r²SCAN+rVV10 gives InSnGeAs (Pmn21, #31) a modulus of rigidity of 32 GPa and a Young's modulus of 81 GPa.
r²SCAN gives the Ta6PtAl(312) surface (Pm-3, #200) a specific surface energy of 2.64 J/m².
Boltzmann equation in r²SCAN+U gives Ta2V4O9 (P3c1, #158) (remark: without scattering by spins) a ratio of κph along the most conductive direction to that along the least conductive (300 K, Boltzmann equation, r²SCAN+U) of 1.06, a lowest directional κL at 300 K (r2SCAN+U, phonon BTE) of 11.97 W m⁻¹ K⁻¹, a κl,avg (300 K, phonon BTE, r2SCAN+U) of 12.21 W m⁻¹ K⁻¹ and an orientationally averaged lattice contribution to the thermal conductivity for a crystallite size of 50 nm at 300 K (DFT+U, r2SCAN functional) of 4.3 W m⁻¹ K⁻¹.
r²SCAN gives TiVC2 (P4/mmm, #123) a formation energy from the elements of -0.74 eV per atom.
r²SCAN predicts that the Sn4GePI(110) surface (I-4, #82) has a specific surface energy of 0.26 J/m².
PBEsol gives TlPbTa3TeO10F2 (P212121, #19) (temperature: 300) a c-axis lattice thermal conductivity at 300 K (BTE, PBEsol) of 0.77 W m⁻¹ K⁻¹.
HSE06 gives Ba2AgP (Fm-3m, #225) a theoretical energy band gap of 0.62 eV.
r²SCAN gives SrCaNb2O6 (Pmn21, #31) a lowest principal plasma energy of 4.14 eV, a principal plasma energy ratio ħω_p,mid/ħω_p,max of 0.96, a solar absorptance of a flat surface of 44 %, a visible light transmission (VLT) at 10 nm film thickness of 95 %, a plasmonic quality factor −ε1/ε2 at 633 nm of 1.43 and a 633 nm reflectivity of 53 %.
r²SCAN gives TiNiCu3 (Cm, #8) a cell volume per atom of 12.0 Å3/atom.
vdW-DF-cx predicts that ReNBr2 (Imm2, #44) has a density of 6.92 g/cc and an energy relative to competing phases of 178 meV atom⁻¹.
r²SCAN gives the BaLa2S2F4(101) surface (I4/mmm, #139) a specific surface energy of 0.59 J/m².
r²SCAN+rVV10 predicts that the CuPd3O4(111) surface (Pmna, #53) has a specific surface energy of 1.56 J/m².
r²SCAN gives ZnGaAlO4 (Imma, #74) a magnetic moment per atom of 0.00 μB per atom.
r²SCAN gives the (210) facet of AuO2 (gold dioxide) (P42/mnm, #136) a specific surface energy of 0.83 J/m².
r²SCAN+rVV10 predicts that In7Ir9S24 (C2/m, #12) (non-spin-polarized) has a cell volume per atom of 20.4 Å3/atom.
evGW0 gives Be2PN3 (Pnma) a theoretical energy band gap of 6.89 eV.
r²SCAN predicts that InN (indium nitride) (Pbca, #61) has a cell volume per atom of 16.3 Å3/atom. As measured, InN (P63mc) has a volume of 15.39 Å³/atom (diffraction).
r²SCAN predicts that B2CS (I-42d, #122) has a largest eigenvalue of κ_lat (r2SCAN, phonon BTE, T = 300 K) of 146.69 W m⁻¹ K⁻¹, a r2SCAN-BTE orientationally averaged lattice thermal conductivity at 300 K in the isotopically pure limit of 156.17 W m⁻¹ K⁻¹, a four-phonon scattering fraction for heat-carrying modes at 300 K from the Boltzmann transport equation with r2SCAN of 1.0 %, a phonon mean-free-path at a normalised accumulated thermal conductivity of 0.5 at 300 K (Peierls–Boltzmann equation, r²SCAN) of 160.8 nm, a BTE-calculated LTC along the a axis at 300 K using r2SCAN of 131.39 W m⁻¹ K⁻¹ and a r2SCAN lattice thermal conductivity κL in the b direction at 300 K from the phonon Boltzmann equation of 131.39 W m⁻¹ K⁻¹.
the Bethe-Salpeter equation for an X-ray absorption spectrum (on r²SCAN's bands) gives barite (barium sulfate) a X-ray absorption cross section at the first maximum of the sulfur K edge from the Bethe–Salpeter equation of 1.23 Mb.
derived from AMSET without the carriers' screening of phonons (r²SCAN's bands fitted to HSE06's, with spin-orbit coupling), and from the phonons' Boltzmann equation (r²SCAN+U) predicts that RbTlCu2O2 (P-4m2) (temperature: 300) has a dimensionless figure of merit at 300 K, optimised over hole concentration, using the computed phonon thermal conductivity of 0.10.
Boltzmann equation in r²SCAN+U gives Nd2CuSbO7 (Imma) (temperature: 300) (remark: without scattering by spins) an average lattice thermal conductivity at 300 K (r2SCAN+U) of 3.80 W m⁻¹ K⁻¹, a lowest directional κL at 300 K (r2SCAN+U, phonon BTE) of 3.74 W m⁻¹ K⁻¹ and a ratio of κph along the most conductive direction to that along the least conductive (300 K, Boltzmann equation, r²SCAN+U) of 1.07.
r²SCAN+rVV10 predicts that BiWSbO6 (Pca21, #29) has a density of 8.38 g/cc, an energy relative to competing phases of 11 meV atom⁻¹ and a cohesive energy of 5.30 eV per atom.
r²SCAN predicts that ScTiN2 (R-3m) has a formation energy from the elements of -2.06 eV per atom.
r²SCAN+rVV10 gives P2S3 (diphosphorus trisulfide) (P2/c, #13) (temperature: 300) a lattice thermal conductivity along [001] at 300 K obtained by solving the BTE with r2SCAN force constants of 0.67 W m⁻¹ K⁻¹.